Calculated properties

At the PBEsol level, Mn3Ge [Pm-3m] (+1.5% uniaxial strain along [001]) shows a magnetization M of 1.25 μ_B/atom. Measurements on unstrained Mn3Ge (D0_22, I4/mmm) find a saturation moment per atom of 0.23 μB (298 K, composition Mn3.4Ge). At the HSE06+D3 level, C2H5N11O2 [P-1, #2] (at 1.5 GPa) shows a first-shell N bond distance (max.) of 1.347 Å and a volumetric strain of -7.668 %. According to HISS, GdSc2ZnN [P4/mmm] has a computed band gap of 0.00 eV. According to r2SCAN+D3(BJ), C4H5F2NO2 [P21/c, #14] (at 1.5 GPa) (remark: doubtful) has a directional harmonic mean hole mass ⟨1/m_h*⟩⁻¹ of 7.305 m_e. At the r2SCAN+SOC level, BaLa2Ir [R-3m] (+1% biaxial strain in the (0001) plane, other dimensions held) shows a DOS within ~0.2 eV of E_F of 0.889 states/eV per atom, an average Fermi velocity of 2.911 10⁵ m/s, an energy difference ΔE with respect to the unstrained lattice of 1.623 meV atom⁻¹ and an average in-plane stress (tensile positive) of 0.649 GPa. At the PBEsol level, Pb3Zn5S6Te2 [P3m1, #156] (remark: without LO-TO splitting) shows a highest optical phonon frequency at Γ of 324 cm-1. According to rVV10, C10H8Br2Cl2Sb2Pt [P-1, #2] has a computed minimum vertical band gap of 0.317 eV. At the HSE06 level, Na2BeGeP2 [P3m1, #156] shows an average volume per atom of 19.6 Å³ per atom. At the PBEsol level, PbS [Pm-3m] shows an average volume per atom of 22.9 Å³ per atom. When PbS (Fm-3m) is measured, the volume is 25.91 Å³/atom (150 K, diffraction). At the PBEsol level, Pt3AuGa4 [P4/mmm, #123] shows an E_form of -0.40 eV atom⁻¹. According to PBEsol, TiPd2Ag4 [C2/m, #12] (-1% uniaxial strain along [010]) has a computed band gap of 0.00 eV. According to r2SCAN, Sc2Pd4ZnIn [C2/m, #12] (R-3m order) has a DOS within ~0.4 eV of E_F of 0.517 states/eV per atom.